{"compound": "monoclinic CaSi2O5", "method": "DFT (LDA)", "elastic tensor component C33 [GPa]": 378, "elastic tensor component C44 [GPa]": 24.5, "elastic tensor component C66 [GPa]": 94.3}
{"compound": "tetragonal molybdenum disilicide", "experimental value": "C33 = 514.5 GPa, C44 = 207 GPa (C11b, single crystal, 0 K values), C66 = 200 GPa (C11b, single crystal, 0 K values)", "method": "optB86b-vdW", "elastic tensor component C33 [GPa]": 495, "elastic tensor component C44 [GPa]": 194, "elastic tensor component C66 [GPa]": 192}
{"compound": "tricobalt tetroxide", "space_group": "Fd-3m, cubic", "method": "vdW-DF2", "elastic tensor component C33 [GPa]": 266, "elastic tensor component C44 [GPa]": 94.4, "elastic tensor component C66 [GPa]": 94.4}
{"compound": "α-SnSe", "space_group": "Pnma", "method": "revPBE+D3", "elastic tensor component C33 [GPa]": 49.1, "elastic tensor component C44 [GPa]": 52.0, "elastic tensor component C66 [GPa]": 20.0}
{"compound": "D03 GaFe3", "method": "DFT (LDA)", "elastic tensor component C33 [GPa]": 258, "elastic tensor component C44 [GPa]": 164, "elastic tensor component C66 [GPa]": 164}
{"compound": "terbium mononitride", "space_group": "Fm-3m, cubic", "method": "BLYP", "elastic tensor component C33 [GPa]": 292, "elastic tensor component C44 [GPa]": 117, "elastic tensor component C66 [GPa]": 117}
{"compound": "reedmergnerite (NaSi3BO8)", "method": "optB86b-vdW", "elastic tensor component C33 [GPa]": 114, "elastic tensor component C44 [GPa]": 55.9, "elastic tensor component C66 [GPa]": 37.0}
{"compound": "calcium metagermanate perovskite", "space_group": "Pnma, orthorhombic", "method": "HSE06+D3", "elastic tensor component C33 [GPa]": 368, "elastic tensor component C44 [GPa]": 141, "elastic tensor component C66 [GPa]": 157}